{"formula": "MgMnZn2Cl8", "case": "nanosheet", "xc": "r2SCAN meta-GGA", "electron affinity [eV]": 3.65}
{"formula": "osbornite (TiN)", "case": "S_N, substituted fraction x = 1/16", "xc": "GGA-PBE", "lattice constant a [Å]": 4.303, "mean distance from the doped site to its 6 nearest neighbours [Å]": 2.340, "change in volume per atom [%]": 3.834}
{"formula": "tetragonal Zr2Ga(101)", "sg": "I4/mcm, tetragonal", "case": "thickness t = 8.4 Å", "xc": "GGA-PBEsol", "mean distance to the nearest neighbour [Å]": 2.768, "distance between the film's outermost nuclei [Å]": 6.693, "shortest distance between two atoms [Å]": 2.660}
{"formula": "orthorhombic PdNiGeSi", "sg": "Pmn2_1, orthorhombic", "xc": "r2SCAN meta-GGA", "remark": "doubtful: it includes the strain energy of another functional's geometry", "formation energy [eV/atom]": -0.36}
{"formula": "orthorhombic Ta3Hf5Si8", "sg": "Pmm2, orthorhombic", "xc": "GGA-PBEsol", "calculated band gap [eV]": 0.00}
{"formula": "tetragonal LaSi2NbO8(100)", "sg": "I-4m2, tetragonal", "case": "thickness t = 10.3 Å", "xc": "GGA-PBEsol", "calculated band gap [eV]": 2.50}
{"formula": "NaH", "sg": "Fm-3m", "xc": "GW (G0W0@PBE)", "calculated band gap [eV]": 6.12}
{"formula": "trigonal GeSi3C3Sn", "sg": "P3m1, trigonal", "xc": "GGA-PBEsol", "density of states within about 0.4 eV of the Fermi level [states/eV per atom]": 0.145}
{"formula": "orthorhombic Ni2GeSi", "sg": "Pmc2_1, orthorhombic", "xc": "SevenNet-0 (machine-learned potential)", "bulk modulus [GPa]": 148}
{"formula": "tetragonal WMoSi4", "sg": "P4/mmm, tetragonal", "case": "neutral Si_Mo, 24-site supercell", "xc": "GGA-PBEsol", "mean outward shift of the defect site's first shell of neighbours [Å]": 0.026, "largest shift of a host atom [Å]": 0.035}
{"formula": "cubic Co", "sg": "Fm-3m, cubic", "measured": "saturation moment per atom 1.7 μB (close-packed cubic)", "xc": "r2SCAN meta-GGA", "net magnetic moment [μB/atom]": 1.82}
{"formula": "rhombohedral MgZnTi2O6", "sg": "R3, rhombohedral", "xc": "GGA-PBE", "volume [Å³/atom]": 10.6}
{"formula": "monoclinic Fe5Co2Pt2Ni", "sg": "P2/m, monoclinic", "xc": "GGA-PBEsol", "lattice constant a [Å]": 6.296, "lattice constant b [Å]": 2.657, "lattice constant c [Å]": 7.282, "density [g/cm³]": 11.75, "mean distance to the nearest neighbour [Å]": 2.461, "β of the conventional cell [°]": 101.0}
{"formula": "rhombohedral MgCdSe2(11-20)", "sg": "R-3m, rhombohedral", "case": "thickness t = 3.9 Å", "xc": "GGA-PBE", "remark": "doubtful: it includes the strain energy of another functional's geometry", "surface energy [J/m2]": 0.45}
{"formula": "TaS", "sg": "P-6m2", "case": "(11-20) surface, 4.9 Å film", "xc": "GGA-PBE", "mean distance to the nearest neighbour [Å]": 2.501, "distance between the film's outermost nuclei [Å]": 3.788, "shortest distance between two atoms [Å]": 2.470}
{"formula": "Hf2TaC3", "sg": "Immm", "xc": "GGA-PBE", "formation energy [eV/atom]": -0.93}
{"formula": "monoclinic MgZn5O6", "sg": "Cm, monoclinic", "xc": "GGA-PBEsol", "lattice constant a [Å]": 11.80, "lattice constant b [Å]": 3.244, "lattice constant c [Å]": 7.639}
{"formula": "rock salt TlBr(110)", "sg": "Fm-3m, cubic", "case": "thickness t = 13.9 Å", "xc": "PW91", "electron affinity [eV]": 2.88}
{"formula": "triclinic Pb3S2Se", "sg": "P-1, triclinic", "case": "neutral Se_Pb (next to 5 S and 1 Se), 36-site supercell", "xc": "r2SCAN meta-GGA", "mean outward shift of the defect site's first shell of neighbours [Å]": 0.080, "largest shift of a host atom [Å]": 0.314}
{"formula": "Ge2SiN4", "sg": "P21/m", "case": "(010) surface, 6.1 Å film", "xc": "GGA-PBE", "mean distance to the nearest neighbour [Å]": 1.735, "distance between the film's outermost nuclei [Å]": 5.111, "shortest distance between two atoms [Å]": 1.631}
{"formula": "rhombohedral NaLiTa2O6", "sg": "R3, rhombohedral", "case": "W_Ta (site 2 of 2), substituted fraction x = 1/8", "xc": "optB86b-vdW", "calculated widest gap near the Fermi level [eV]": 2.578, "calculated gap between filled and empty levels [eV]": 0.000}
{"formula": "monoclinic HfZr2TiO8", "sg": "Pm, monoclinic", "xc": "vdW-DF-C09", "calculated widest gap near the Fermi level [eV]": 2.340, "calculated gap between filled and empty levels [eV]": 2.340}
{"formula": "elpasolite Cs2NaLaCl6", "sg": "Fm-3m, cubic", "case": "Sr_Na, substituted fraction x = 1/4", "xc": "PBEsol+D3(BJ)", "remark": "doubtful: the moment doesn't fit the electron count, so bands are partly filled on this k-mesh", "net spin moment of the cell [μB]": 0.562, "largest spin moment on one atom [μB]": 0.091}
{"formula": "4H-SiC", "case": "B_C (site 1 of 2), substituted fraction x = 1/16", "xc": "DFT-LDA", "substitution energy [eV]": 2.10}
{"formula": "LiNbO3-type LiOsO3(11-20)", "case": "thickness t = 7.6 Å", "xc": "GGA-PBEsol", "work function [eV]": 5.28}
{"formula": "wurtzite BN(11-20)", "case": "thickness t = 7.7 Å", "measured": "BN (cubic, F-43m): electron affinity -0.3 eV", "xc": "DFT-LDA", "electron affinity [eV]": 3.03}
{"formula": "Hf2SnSiO8", "sg": "I-4m2", "case": "neutral Sn vacancy, 48-atom cell, from the pure elements", "xc": "GGA-PBEsol", "formation energy [eV]": 10.08}
{"formula": "orthorhombic KBa4Sb3O", "sg": "Fmmm, orthorhombic", "case": "Sr_Ba, substituted fraction x = 1/16", "xc": "HSE06 hybrid DFT", "calculated widest gap near the Fermi level [eV]": 1.671, "calculated gap between filled and empty levels [eV]": 1.671}
{"formula": "B20-type MnGe(001)", "case": "thickness t = 4.6 Å", "measured": "bulk MnGe (P213): band gap 0 eV (a metal, no gap)", "xc": "RPBE", "calculated band gap [eV]": 0.00}
{"formula": "rock-salt YN", "sg": "Fm-3m", "case": "(001) surface, 7.3 Å film", "xc": "GGA-PBEsol", "electron affinity [eV]": 3.00}
{"formula": "rhombohedral Be2PI", "sg": "R3m, rhombohedral", "case": "nanosheet, 2-layer", "xc": "DFT-LDA", "remark": "doubtful", "electron affinity [eV]": 4.14}
{"formula": "monoclinic LaYO3(010)", "sg": "P2_1/m, monoclinic", "case": "thickness t = 3.8 Å", "xc": "PET-OMAD-S (machine-learned potential)", "surface energy [J/m2]": 0.94}